* Rh2Si3Te3 [R-3, #148]: r2SCAN+rVV10 cell volume per atom 21.3 Å3/atom
* RbCl3 [Pnnm]: r2SCAN+rVV10 cell volume per atom 30.5 Å3/atom
* thorium digermanide [Cmmm, #65]: r²SCAN cell volume per atom 23.5 Å3/atom
* LuBa3Sb2O9 [Immm, #71]: PBE0 cell volume per atom 14.8 Å3/atom
* PbPdC2O6 [P-1, #2]: r²SCAN cell volume per atom 13.3 Å3/atom
* CoLaC [P4_2/mmc, #131]: r2SCAN+rVV10 cell volume per atom 17.4 Å3/atom
* BiSrO2I [I4mm, #107]: HSE06 cell volume per atom 23.1 Å3/atom [expt.: BiSrO2I (Cmcm): volume = 22.80 Å³/atom (diffraction)]
* ZrRe2H4 [I41/a]: r²SCAN cell volume per atom 8.7 Å3/atom
* Na5GeP3O12 [R32, #155]: r²SCAN cell volume per atom 11.7 Å3/atom
* TiSr2BaO5 [P4/mmm, #123]: r²SCAN cell volume per atom 15.4 Å3/atom
* AlHo3C [Pm-3m, #221]: r²SCAN cell volume per atom 22.7 Å3/atom
* BiSnNa2 [P4/mmm, #123]: PBEsol cell volume per atom 26.7 Å3/atom